Calculated properties

D019 Fe<sub>3</sub>Ga, (0001) surface, film thickness 8.2 Å
functional: DFT (PBE)
magnetic moment per atom: 1.73 μB per atom

La-Sn-Pb compound LaSnPb<sub>2</sub> in P4/mmm
functional: PBE+D3(BJ)
isotropic shear modulus μ (Hill approximation): 27.28 GPa
VRH-averaged elastic modulus E: 70.38 GPa
ν<sub>VRH</sub>: 0.290
v<sub>L</sub> (polycrystal): 3.067 km/s
speed of sound (shear waves, polycrystal): 1.669 km/s
θ<sub>D</sub> from the mean sound velocity: 181.5 K

platinum diantimonide (PtSb<sub>2</sub>) in P-3m1, (11-20) surface, film thickness 7.9 Å
functional: PET-MAD-S 1.6 (machine-learned potential)
surface energy per unit area: 0.87 J/m2

rocksalt magnesium selenide, (110) surface, film thickness 5.8 Å
functional: DFT (PBE)
mean nearest-neighbour (NN) spacing: 2.689 angstrom
vertical distance between the film's topmost and bottommost nuclei: 3.938 angstrom
minimum interatomic distance: 2.621 angstrom

lead niobium titanium oxide (Pb<sub>2</sub>NbTiO<sub>6</sub>) in Pmm2
functional: DFT (PBEsol)
volume: 12.7 Å3/atom

Th-Co-Sn compound ThCoSn in P-62m
functional: AM05
electronic DOS in a window of about ±0.4 eV centered on the Fermi energy: 0.560 states/eV per atom

Hf2TiC3 in Immm, (010) surface, 6.8 Å film
functional: r2SCAN meta-GGA
remark: doubtful: it includes the strain energy of another functional's geometry
surface energy per unit area: 1.82 J/m2

cobalt zirconium silicide (Co<sub>2</sub>ZrSi<sub>2</sub>) in I4/mmm
functional: vdW-DF2
computed VBM–CBM gap: 0.00 eV

TiTaNb2N4 in P3m1, C substituting for N (next to 3 Ta and 3 Ti), under +1.5% of biaxial strain in the (0001) plane, 6.25% C
functional: r2SCAN meta-GGA
electronic DOS in a window of about ±0.4 eV centered on the Fermi energy: 0.302 states/eV per atom

tungsten hafnium sulfide (W<sub>3</sub>HfS<sub>8</sub>) in P-6m2, W-site Nb (NbW) (site 2 of 2), 1 out of 9
functional: PBE+D3(BJ)
substitution energy E<sub>sub</sub>: -0.89 eV

ThAgPO in P4/nmm, (100) surface, film thickness 9.9 Å
functional: optB86b-vdW
electronic DOS in a window of about ±0.2 eV centered on the Fermi energy: 0.115 states/eV per atom

ordered LiMg<sub>0.75</sub>Cd<sub>0.25</sub> in R-3m, neutral missing Mg atom (VMg) (8-fold site), calculated in a cell of 32 atoms
functional: DFT-LDA
average displacement of first-nearest-neighbor atoms away from the defect site: -0.149 angstrom
maximum change in position of a host atom: 0.169 angstrom

hcp ruthenium metal, (0001) surface, film thickness 8.6 Å
functional: r2SCAN+rVV10
computed VBM–CBM gap: 0.00 eV
lab value: bulk Ru (P63/mmc): band gap 0 eV (a metal, no gap)

Ca-Ag compound CaAg in Cmcm
functional: DFT (PBE)
volume: 27.4 Å3/atom
lab value: volume 27.22 Å³/atom (diffraction)

wurtzite AlN in P63mc, (10-10) surface, 10.8 Å film
functional: rVV10
electron affinity: 3.25 eV
lab value: AlN (wurtzite, P63mc): electron affinity 1.9 eV (298 K)

TaVTeSe<sub>7</sub> in P1
functional: TPSS
electronic DOS in a window of about ±0.4 eV centered on the Fermi energy: 0.277 states/eV per atom
spin polarisation near the Fermi level: 1.17 %
maximum local spin moment: 0.733 μB

ordered Sn<sub>0.2</sub>Si<sub>0.8</sub>C in P3m1
functional: HSE03
computed max. energy gap near E<sub>F</sub>: 1.453 eV
computed occupied-unoccupied gap: 1.453 eV

Sb<sub>2</sub>Se<sub>2</sub>Te in R-3m, 2D slab, 1 monolayer
functional: HSE06 hybrid DFT
electron affinity: 4.58 eV

magnesium zinc oxide (Mg<sub>5</sub>ZnO<sub>6</sub>) in Cmmm, neutral Zn antisite on the Mg site (ZnMg) (site 2 of 3), 24-atom supercell, elemental reference states
functional: DFT (PBEsol)
formation energy E<sub>f</sub>: 2.86 eV

ScBiSb<sub>2</sub>Te<sub>6</sub> in Pm, 2D slab, 2L
functional: PBE+D3(BJ)
energy of cleavage: 0.48 J/m2

ordered PbS<sub>0.6</sub>Te<sub>0.4</sub> in R-3m, (11-20) surface, film thickness 4.3 Å
functional: DFT-LDA
remark: doubtful: it includes the strain energy of another functional's geometry
surface energy per unit area: 0.39 J/m2

cadmium mercury zinc sulfide (CdHgZnS<sub>3</sub>) in P3m1
functional: DFT (PBEsol)
remark: doubtful: it includes the strain energy of another functional's geometry
enthalpy of formation: -0.50 eV/atom

manganese disulphide (MnS<sub>2</sub>) in Pa-3, (001) surface, film thickness 8.2 Å
functional: DFT (PBEsol)
remark: doubtful
surface energy per unit area: 1.09 J/m2

GeSc<sub>2</sub>Se<sub>2</sub>Te<sub>2</sub> in Imm2
functional: HSE06 hybrid DFT
computed VBM–CBM gap: 1.07 eV